DFT-HSE06 run on V6IrGe (space group Pm-3) (remark: without LO-TO splitting) finished: highest zone-center phonon = 335 cm⁻¹
HSE03 run on PtGe2 (space group No. 225) (remark: without LO-TO splitting) finished: highest zone-center phonon = 173 cm⁻¹
DFT-HSE06 run on SrThF6 (space group No. 148) (remark: without LO-TO splitting) finished: highest zone-center phonon = 560 cm⁻¹
DFT-PBEsol run on Ba2AuN (space group No. 160) finished: hole mass (harmonic mean over directions) = 0.923 m_e
PET-OMat-S (machine-learned potential) run on Mg2CoAl3 (space group No. 194) (remark: without LO-TO splitting) finished: highest zone-center phonon = 464 cm⁻¹
PET-MAD-S 1.6 (machine-learned potential) run on In5Ga2P3Bi4 (space group No. 160) finished: lowest optical phonon at the zone centre (negative if imaginary) = 18.91 cm⁻¹
DFT-r2SCAN run on MoRhAl (space group No. 107) finished: resistivity from phonons at 300 K (in the basal plane) = 26.67 μΩ cm, resistivity from phonons at 300 K (along c) = 62.38 μΩ cm, electron-phonon coupling constant λ = 0.508, electrons' mean free path at 300 K = 7.869 nm
DFT-r2SCAN run on CsYW2O8 (space group No. 164) (remark: doubtful) finished: hole mass (harmonic mean over directions) = 3.504 m_e
DFT-HSE06 run on AlBN2 (space group No. 115), sheared by +0.75% between the [100] and [001] axes finished: theoretical smallest direct gap = 4.447 eV
r2SCAN+D3(BJ) run on Cs4H4TeS3 (space group No. 8) finished: formation energy = -0.8 eV per atom
optB88-vdW run on RuCu4Al5 (space group No. 123) (remark: doubtful: it includes the strain energy of another functional's geometry) finished: formation energy = -0.3 eV per atom
PBEsol+D3 run on Cs2SiGeH6 (space group No. 6) finished: electron effective mass = 0.84 electron masses
DSH run on MgZnS2 (space group R3m), -1.5% biaxial strain in the (0001) plane finished: theoretical smallest direct gap = 4.448 eV
HSEsol run on MnGa (space group No. 198) finished: volume = 16 Å³ per atom
PBEsol+DMFT run on ZrTa2MoB4 (space group No. 25) finished: largest lasting moment of a d shell in the paramagnet = 0.049 μB, largest instantaneous moment of a d shell = 1.708 μB, mass enhancement of the quasiparticles = 1.027
AM05 run on TiAl3-type TaPd3 finished: volume = 15 Å³ per atom; vs experiment: volume = 15.01 Å³/atom (diffraction)
DFT-PBEsol run on LiMnO2 (space group No. 13) finished: mean distance from the Li site to its 6 nearest neighbours = 2.139 Å
MS1 run on MgGeN2 (space group I-42d) finished: theoretical smallest direct gap = 3.071 eV; vs experiment: MgGeN2 (Pna21): band gap = 4.28 eV (film, optical transmittance)
PET-OMat-S (machine-learned potential) run on HfPdZnSi2 (space group I-4m2) finished: lowest optical phonon at the zone centre (negative if imaginary) = 104.9 cm⁻¹
DFT (LDA) run on NiPSe3 (space group No. 12), ε_biax = +2.4% in the (001) plane (remark: not the ground state) finished: magnetic moment = 0.2 μB per atom
DFT-HSE06 run on Hf2AlGe2 (space group No. 12) finished: theoretical band gap = 0.0 eV
DFT-r2SCAN run on CaBr2 (space group No. 225) finished: theoretical band gap = 4.4 eV
PBEsol+SOC run on Sr2TeH2 (space group No. 139), lattice parameters set to Ca2TeH2 values finished: theoretical band gap = 1.4 eV
PET-OMat-S (machine-learned potential) run on Nb2RuNi (space group No. 123) finished: lowest optical phonon at the zone centre (negative if imaginary) = 109.2 cm⁻¹